Measurements on IrGe (Pnma) find an electron–phonon coupling constant of 0.78 (polycrystal, by McMillan's formula, McMillan formula from measured Tc and calorimetric Debye temperature) and a superconducting temperature of 4.7 K (B13, MnP type). r2SCAN predicts that IrGe (space group Pnma) has an electron phonon coupling lambda of 0.82, a three lowest branches share of lambda of 45 %, a superconducting temperature of 4.1 K, a superconducting temperature anisotropic of 4.6 K, a superconducting temperature by McMillan's formula of 4.5 K and a superconducting temperature by Allen and Dynes formula of 4.7 K.
r2SCAN gives Al9Co2 (space group P21/c) an electron phonon coupling lambda of 0.27, a three lowest branches share of lambda of 8 %, a superconducting temperature of 0.00 K, a superconducting temperature anisotropic of 0.00 K, a Sommerfeld coefficient with phonon enhancement of 8.1 mJ/(K² mol of formula units) and a states of both spins at Fermi level of 0.25 per eV per atom.
PBEsol+SOC gives SnZrScC (space group P63mc) an electron phonon coupling lambda of 0.18, a three lowest branches share of lambda of 17 %, a superconducting temperature of 0.00 K, a superconducting temperature anisotropic of 0.00 K, a Sommerfeld coefficient with phonon enhancement of 2.8 mJ/(K² mol of formula units) and a states of both spins at Fermi level of 0.25 per eV per atom.
r2SCAN gives CrB-type CaSi (space group Cmcm) an electron phonon coupling lambda of 0.24, a three lowest branches share of lambda of 19 %, a superconducting temperature of 0.00 K, a superconducting temperature anisotropic of 0.00 K, a Sommerfeld coefficient with phonon enhancement of 2.0 mJ/(K² mol of formula units) and a states of both spins at Fermi level of 0.35 per eV per atom.
r2SCAN gives Ru5Nb3B2 (space group P4/mbm) an electron phonon coupling lambda of 0.51, a three lowest branches share of lambda of 53 %, a superconducting temperature of 1.2 K, a superconducting temperature anisotropic of 5.6 K, a superconducting temperature by McMillan's formula of 1.3 K and a superconducting temperature by Allen and Dynes formula of 1.3 K.
PBEsol+SOC predicts that TiP-type HfP has an electron phonon coupling lambda of 0.19, a three lowest branches share of lambda of 18 %, a superconducting temperature of 0.00 K, a superconducting temperature anisotropic of 0.00 K, a Sommerfeld coefficient with phonon enhancement of 1.3 mJ/(K² mol of formula units) and a states of both spins at Fermi level of 0.23 per eV per atom.
r2SCAN predicts that InLi2 (space group Cmcm) has an electron phonon coupling lambda of 0.39, a three lowest branches share of lambda of 42 %, a superconducting temperature of 0.19 K, a superconducting temperature anisotropic of 0.20 K, a superconducting temperature by McMillan's formula of 0.25 K and a superconducting temperature by Allen and Dynes formula of 0.25 K.
r2SCAN predicts that moncheite (PtTe2) has an electron phonon coupling lambda of 0.34, a three lowest branches share of lambda of 49 %, a superconducting temperature of 0.00 K, a superconducting temperature anisotropic of 0.00 K, a Sommerfeld coefficient with phonon enhancement of 3.5 mJ/(K² mol of formula units) and a states of both spins at Fermi level of 0.37 per eV per atom.
r2SCAN predicts that MoP2 (space group Cmc21) has an electron phonon coupling lambda of 0.18, a three lowest branches share of lambda of 22 %, a superconducting temperature of 0.00 K, a superconducting temperature anisotropic of 0.00 K, a Sommerfeld coefficient with phonon enhancement of 1.4 mJ/(K² mol of formula units) and a states of both spins at Fermi level of 0.17 per eV per atom.
r2SCAN predicts that RhTe (space group P63/mmc) has an electron phonon coupling lambda of 0.64, a three lowest branches share of lambda of 44 %, a superconducting temperature of 2.5 K, a superconducting temperature anisotropic of 3.1 K, a superconducting temperature by McMillan's formula of 2.7 K and a superconducting temperature by Allen and Dynes formula of 2.8 K.
r2SCAN gives GaNi2Sc3 (space group P4/mmm) an electron phonon coupling lambda of 0.42, a three lowest branches share of lambda of 46 %, a superconducting temperature of 0.33 K, a superconducting temperature anisotropic of 0.39 K, a superconducting temperature by McMillan's formula of 0.39 K and a superconducting temperature by Allen and Dynes formula of 0.39 K.
r2SCAN gives Zn2PtSc3 (space group P-3m1) an electron phonon coupling lambda of 0.53, a three lowest branches share of lambda of 51 %, a superconducting temperature of 0.97 K, a superconducting temperature anisotropic of 1.2 K, a superconducting temperature by McMillan's formula of 1.2 K and a superconducting temperature by Allen and Dynes formula of 1.2 K.
r2SCAN gives ZrHf2N (space group Cmmm) an electron phonon coupling lambda of 0.30, a three lowest branches share of lambda of 30 %, a superconducting temperature of 0.00 K, a superconducting temperature anisotropic of 0.00 K, a Sommerfeld coefficient with phonon enhancement of 4.7 mJ/(K² mol of formula units) and a states of both spins at Fermi level of 0.39 per eV per atom.
PBEsol+SOC gives IrCaGe3 (space group I4mm) an electron phonon coupling lambda of 0.47, a three lowest branches share of lambda of 41 %, a superconducting temperature of 0.67 K, a superconducting temperature anisotropic of 0.68 K, a superconducting temperature by McMillan's formula of 0.78 K and a superconducting temperature by Allen and Dynes formula of 0.80 K.
r2SCAN predicts that ScPtGe (space group Pnma) has an electron phonon coupling lambda of 0.46, a three lowest branches share of lambda of 20 %, a superconducting temperature of 0.59 K, a superconducting temperature anisotropic of 0.65 K, a superconducting temperature by McMillan's formula of 0.69 K and a superconducting temperature by Allen and Dynes formula of 0.70 K.
Experimentally, Pt3CaP (P4/nmm) has a superconducting temperature of 6.6 K (antiperovskite-based tetragonal). r2SCAN predicts that Pt3CaP (space group P4/nmm) has an electron phonon coupling lambda of 1.15, a three lowest branches share of lambda of 31 %, a superconducting temperature of 7.5 K, a superconducting temperature anisotropic of 8.2 K, a superconducting temperature by McMillan's formula of 7.5 K and a superconducting temperature by Allen and Dynes formula of 8.1 K.
In the lab, IrZrSi (Pnma) shows a superconducting temperature of 1.7 K (from the electrical resistivity, on a polycrystal). PBEsol+SOC predicts that IrZrSi (space group Pnma) has an electron phonon coupling lambda of 0.56, a three lowest branches share of lambda of 18 %, a superconducting temperature of 2.2 K, a superconducting temperature anisotropic of 2.3 K, a superconducting temperature by McMillan's formula of 2.5 K and a superconducting temperature by Allen and Dynes formula of 2.5 K.
PBEsol+SOC gives L12 ZrPt3 (space group Pm-3m) an electron phonon coupling lambda of 0.06, a three lowest branches share of lambda of 26 %, a superconducting temperature of 0.00 K, a superconducting temperature anisotropic of 0.00 K, a Sommerfeld coefficient with phonon enhancement of 1.2 mJ/(K² mol of formula units) and a states of both spins at Fermi level of 0.12 per eV per atom.
r2SCAN gives Rh7Mg4As6 (space group Im-3m) an electron phonon coupling lambda of 0.33, a three lowest branches share of lambda of 8 %, a superconducting temperature of 0.00 K, a superconducting temperature anisotropic of 0.00 K, a Sommerfeld coefficient with phonon enhancement of 18 mJ/(K² mol of formula units) and a states of both spins at Fermi level of 0.33 per eV per atom.
r2SCAN predicts that G-phase Al16Ni7Ti6 has an electron phonon coupling lambda of 0.30, a three lowest branches share of lambda of 31 %, a superconducting temperature of 0.00 K, a superconducting temperature anisotropic of 0.00 K, a Sommerfeld coefficient with phonon enhancement of 26 mJ/(K² mol of formula units) and a states of both spins at Fermi level of 0.29 per eV per atom.
r2SCAN gives half-Heusler BiNiZr an electron phonon coupling lambda of 0.65, a three lowest branches share of lambda of 50 %, a superconducting temperature of 2.6 K, a superconducting temperature anisotropic of 2.7 K, a superconducting temperature by McMillan's formula of 2.8 K and a superconducting temperature by Allen and Dynes formula of 2.9 K.
r2SCAN gives AlNi2Si (space group P63/mmc) an electron phonon coupling lambda of 0.18, a three lowest branches share of lambda of 16 %, a superconducting temperature of 0.00 K, a superconducting temperature anisotropic of 0.00 K, a Sommerfeld coefficient with phonon enhancement of 2.9 mJ/(K² mol of formula units) and a states of both spins at Fermi level of 0.26 per eV per atom.
PBEsol predicts that Co2Pd (space group I4/mmm) has an electron phonon coupling lambda (carriers by spin, minority) of 0.57 and a transport electron phonon coupling (carriers by spin, minority) of 0.60.
r2SCAN gives Zr2HfB6 (space group P6/mmm) an electron phonon coupling lambda of 0.13, a three lowest branches share of lambda of 15 %, a superconducting temperature of 0.00 K, a superconducting temperature anisotropic of 0.00 K, a Sommerfeld coefficient with phonon enhancement of 2.1 mJ/(K² mol of formula units) and a states of both spins at Fermi level of 0.09 per eV per atom.
PBEsol+SOC gives D019 Ir3Mo an electron phonon coupling lambda of 0.37, a three lowest branches share of lambda of 11 %, a superconducting temperature of 0.18 K, a superconducting temperature anisotropic of 0.19 K, a superconducting temperature by McMillan's formula of 0.20 K and a superconducting temperature by Allen and Dynes formula of 0.20 K.
r2SCAN gives NiSbSe (space group P213) an electron phonon coupling lambda of 0.27, a three lowest branches share of lambda of 11 %, a superconducting temperature of 0.00 K, a superconducting temperature anisotropic of 0.00 K, a Sommerfeld coefficient with phonon enhancement of 4.9 mJ/(K² mol of formula units) and a states of both spins at Fermi level of 0.55 per eV per atom.
r2SCAN gives cubic Laves phase Pd2Sr an electron phonon coupling lambda of 0.14, a three lowest branches share of lambda of 27 %, a superconducting temperature of 0.00 K, a superconducting temperature anisotropic of 0.00 K, a Sommerfeld coefficient with phonon enhancement of 2.3 mJ/(K² mol of formula units) and a states of both spins at Fermi level of 0.29 per eV per atom.
r2SCAN gives B2 AlRh an electron phonon coupling lambda of 0.12, a three lowest branches share of lambda of 79 %, a superconducting temperature of 0.00 K, a superconducting temperature anisotropic of 0.00 K, a Sommerfeld coefficient with phonon enhancement of 1.1 mJ/(K² mol of formula units) and a states of both spins at Fermi level of 0.22 per eV per atom.
As measured, PdTe2 (P-3m1) has an electron–phonon coupling constant of 0.59 (polycrystal, by McMillan's formula, McMillan formula with mu* = 0.13) and a superconducting temperature of 1.69 K (C6). PBEsol+SOC gives merenskyite (PdTe2) an electron phonon coupling lambda of 0.52, a three lowest branches share of lambda of 49 %, a superconducting temperature of 1.0 K, a superconducting temperature anisotropic of 1.2 K, a superconducting temperature by McMillan's formula of 1.1 K and a superconducting temperature by Allen and Dynes formula of 1.2 K.
r2SCAN gives B2 ScZn (space group Pm-3m) an electron phonon coupling lambda of 0.32, a three lowest branches share of lambda of 55 %, a superconducting temperature of 0.00 K, a superconducting temperature anisotropic of 0.00 K, a Sommerfeld coefficient with phonon enhancement of 4.5 mJ/(K² mol of formula units) and a states of both spins at Fermi level of 0.73 per eV per atom.
In experiments on CuS (Cmcm), the superconducting temperature is 1.6 K. r2SCAN gives orthorhombic CuS an electron phonon coupling lambda of 0.35, a three lowest branches share of lambda of 43 %, a superconducting temperature of 0.00 K, a superconducting temperature anisotropic of 0.00 K, a Sommerfeld coefficient with phonon enhancement of 1.8 mJ/(K² mol of formula units) and a states of both spins at Fermi level of 0.28 per eV per atom.
In the lab, SnP (Fm-3m) shows a superconducting temperature of 2.8 K. PBEsol+SOC predicts that tetragonal SnP has an electron phonon coupling lambda of 0.36, a three lowest branches share of lambda of 46 %, a superconducting temperature of 0.11 K, a superconducting temperature anisotropic of 0.15 K, a superconducting temperature by McMillan's formula of 0.14 K and a superconducting temperature by Allen and Dynes formula of 0.14 K.